Calculations on RuO4 (ruthenium tetraoxide) (C2/c) ((001) biaxial strain, ε = +2%) with evGW0@PBEsol yield a calculated bandgap energy of 5.31 eV. With HSE06, we obtain for Ca2LaInS4 (Imma) (ordered, space group Imma, 46% unlike pairs) a calculated bandgap energy of 0.58 eV. Calculations on ordered Cd0.75Hg0.25Se (R3m) (cell parameters taken from Cd3HgS4) with PBEsol yield a calculated bandgap energy of 0.16 eV. With M05-2X, we obtain for Te2Se (R3m) (-1.2% biaxial strain in the (0001) plane) a calculated bandgap energy of 2.61 eV. Calculations on CaGa2Se2Te2 (Cccm) with HSE06 yield a calculated bandgap energy of 1.76 eV. Calculations on CdAl4SbAs3Se (Pm) (biaxially strained by +2.25% in the (100) plane, cell otherwise fixed) with HSE06 yield a calculated bandgap energy of 1.39 eV. With HSE06, we obtain for PbSnTe2 (P4/mmm) a calculated bandgap energy of 0.35 eV. Calculations on KTlO (C2/m) with GW (G₀W₀@HSE06) yield a calculated bandgap energy of 2.42 eV. Calculations on GdInS2 (R-3m) with PBEsol yield a calculated bandgap energy of 0.33 eV. Calculations on AlB2As3 (P63mc) with LDA (remark: doubtful: the gap is so narrow that the bands may be crossed or inverted) yield a calculated bandgap energy of 0.12 eV. In the lab, unstrained Ti3Ir (Pm-3n) shows a band gap of 0 eV (a metal, no gap). Calculations on A15 Ti3Ir (Pm-3n) (+2.25% uniaxial strain along [110]) with revTPSS yield a calculated bandgap energy of 0.00 eV. With TPSSh, we obtain for InGaAl2N3P (Imm2) a calculated bandgap energy of 0.33 eV. With HSE06, we obtain for V2Sb (I4/mmm) a calculated bandgap energy of 0.00 eV. Experiment gives GaTaO4 (P2/c) a band gap of 4.61 eV (powder, diffuse reflectance). With HSE06, we obtain for GaTaO4 (P21212) a calculated bandgap energy of 4.43 eV. Calculations on Na2GeBr3Cl2I (Cm) with MVS yield a calculated bandgap energy of 1.78 eV. Calculations on Sr2YScCu4Zn4 (C2/m) (cell parameters taken from Sr2YScAu4Zn4) with HISS yield a calculated bandgap energy of 0.00 eV. Calculations on CoNiV2Sb4 (P-3m1) ((0001) biaxial strain, ε = +0.75%) with r2SCAN yield a calculated bandgap energy of 0.00 eV. When YP (Fm-3m) is measured, the band gap is 1.0 eV. Calculations on YP (yttrium(III) phosphide) (Cmcm) with HSE06 yield a calculated bandgap energy of 0.00 eV. With HSE06, we obtain for Fe2TeSeS2 (Pm) (at 4 GPa) (remark: doubtful) a calculated bandgap energy of 0.39 eV. Calculations on Li2SiTe3 (Imm2) with PBEsol (remark: doubtful: the gap is so narrow that the bands may be crossed or inverted) yield a calculated bandgap energy of 0.14 eV. With evGW@r²SCAN, we obtain for AuCl3 (auric chloride) (P21/c) ((001) biaxial strain, ε = -1%) a calculated bandgap energy of 4.40 eV. With HSE06+D3(BJ), we obtain for C4H12F4O2Se2Sn2 (P-1) (at 0.5 GPa) a calculated bandgap energy of 4.74 eV. With HSE06, we obtain for ZrNbSe4 (P2/m) (+1.5% uniaxial strain along [001]) a calculated bandgap energy of 0.00 eV. With rev-vdW-DF2, we obtain for Mo4TiSe8Te2 (P3m1) (cell parameters taken from Hf4TiSe8Te2) a calculated bandgap energy of 0.00 eV. Calculations on ordered InAs0.25Sb0.75 (I-42m) (cell parameters taken from Ga4AsSb3) with evGW0@r²SCAN yield a calculated bandgap energy of 1.27 eV. Calculations on HfSnPtTe6 (Cm) with sX-LDA yield a calculated bandgap energy of 0.25 eV. Calculations on TaNbO5 (Cm) ([001]–[010] shear strain: +1.5%) with r2SCAN (remark: doubtful: it relaxed to a cell whose proportions differ from the given one's by over 8%) yield a calculated bandgap energy of 3.25 eV. Calculations on ordered Ag2Cd0.5Hg0.5SnS2Se2 (P1) (at p = 3 GPa) with r²SCAN+rVV10 yield a calculated bandgap energy of 0.28 eV. With HISS, we obtain for NaCN (sodium cyanide) (Cc) (at p = 0.5 GPa) a calculated bandgap energy of 7.53 eV. With HSE06+D3, we obtain for C14H12O8S4 (P-1) (+2% biaxial strain in the (001) plane, other dimensions held) a calculated bandgap energy of 1.83 eV. Measurements on C18H10Cl2O2S2 (P-1) at ambient pressure find an optical gap of 2.08 eV (295 K, optical spectroscopy). With evGW0@r²SCAN, we obtain for C18H10Cl2O2S2 (P-1) (at p = 1.5 GPa) a calculated bandgap energy of 2.91 eV. Calculations on LiNbIrAl (F-43m) with LDA yield a calculated bandgap energy of 0.00 eV.